{"formula": "SnZr", "sg": "#216", "xc": "DFT-HSE06", "calculated band gap [eV]": 0.59}
{"formula": "Na2Zn5Sc2S9", "sg": "P3m1", "xc": "DFT-HSE06", "calculated band gap [eV]": 2.71}
{"formula": "PtCaGe", "sg": "#194", "xc": "DFT-PBEsol", "calculated band gap [eV]": 0.00}
{"formula": "lithium thioantimonate", "sg": "#121", "xc": "DFT-HSE06", "calculated band gap [eV]": 3.40}
{"formula": "MgSeO4", "sg": "Cmcm", "xc": "DFT-HSE06", "calculated band gap [eV]": 5.36}
{"formula": "AlLaCaO₄", "sg": "#107", "xc": "DFT-r2SCAN", "calculated band gap [eV]": 3.45}
{"formula": "Sc2NBr2", "sg": "P-3m1", "xc": "r2SCAN+rVV10", "calculated band gap [eV]": 0.00}
{"formula": "Al₂Re", "sg": "#180", "case": "ISPIN = 1", "xc": "DFT-r2SCAN", "calculated band gap [eV]": 0.00}
{"formula": "BiPbRh₄", "sg": "#187", "xc": "DFT-r2SCAN", "calculated band gap [eV]": 0.00}
{"formula": "AlCdBO₄", "sg": "#82", "case": "start: r²SCAN", "xc": "GW (G0W0@r2SCAN)", "calculated band gap [eV]": 5.92}
{"formula": "Na₅S₂Br", "sg": "#156", "xc": "DFT-HSE06", "calculated band gap [eV]": 3.07}
{"formula": "aluminum arsenate", "sg": "#63", "xc": "DFT-HSE06", "calculated band gap [eV]": 5.17}
{"formula": "Cu2InAlTe4", "sg": "I-4", "xc": "DFT-HSE06", "calculated band gap [eV]": 1.56}
{"formula": "InYNa₂O₄", "sg": "#12", "xc": "DFT-r2SCAN", "calculated band gap [eV]": 3.31}
{"formula": "GaNS2Cl6", "sg": "Imm2", "xc": "DFT-HSE06", "calculated band gap [eV]": 2.62}
{"formula": "AlTcSi", "sg": "#12", "xc": "r2SCAN+rVV10", "calculated band gap [eV]": 0.45}
{"formula": "orthorhombic strontium stannate", "sg": "#62", "observed": "band gap = 4.0 eV (approximate value)", "xc": "DD-r2SCANH with spin-orbit coupling", "calculated band gap [eV]": 4.73}
{"formula": "Bi₂YO₄I", "sg": "#123", "xc": "DFT-HSE06", "calculated band gap [eV]": 2.25}
{"formula": "Y₂AsO₃F₃", "sg": "#2", "xc": "DFT-HSE06", "calculated band gap [eV]": 5.50}
{"formula": "ordered Hg₀.₅Zn₀.₅I₂", "sg": "#82", "xc": "DFT-HSE06", "calculated band gap [eV]": 2.67}
{"formula": "Mg₆SbPN₂", "sg": "#139", "xc": "DFT-HSE06", "calculated band gap [eV]": 1.63}
{"formula": "metaarsenous acid", "sg": "#4", "xc": "r2SCAN+D4", "calculated band gap [eV]": 3.82}
{"formula": "PdGa2Se4", "sg": "I4/m", "xc": "DD-r2SCANH with spin-orbit coupling", "calculated band gap [eV]": 2.15}
{"formula": "Mo₃GaTe₃", "sg": "#176", "xc": "DFT-r2SCAN", "calculated band gap [eV]": 0.00}
{"formula": "wolframite-type indium tantalate", "xc": "DFT-HSE06", "calculated band gap [eV]": 5.32}
{"formula": "PtGeS", "sg": "Pmn21", "xc": "DFT-HSE06", "calculated band gap [eV]": 0.53}
{"formula": "ZnMoTeO6", "sg": "P21212", "xc": "G0W0 with spin-orbit coupling", "calculated band gap [eV]": 4.81}
{"formula": "CdBiO₂I", "sg": "#36", "observed": "CdBiO2I (alloy, I4/mmm): band gap = 2.52 eV (nanostructure, optical absorption edge)", "xc": "DFT-HSE06", "calculated band gap [eV]": 3.26}
{"formula": "Na2SnAs2", "sg": "Cmc21", "xc": "DFT-HSE06", "calculated band gap [eV]": 0.44}
{"formula": "PdSr₂", "sg": "#139", "xc": "DFT-PBE", "calculated band gap [eV]": 0.00}
{"formula": "NaAsS₂", "sg": "#14", "observed": "band gap = 2.23 eV", "xc": "DFT-HSE06", "calculated band gap [eV]": 1.91}
{"formula": "AlBaSiH", "sg": "#164", "xc": "DFT-HSE06", "calculated band gap [eV]": 0.27}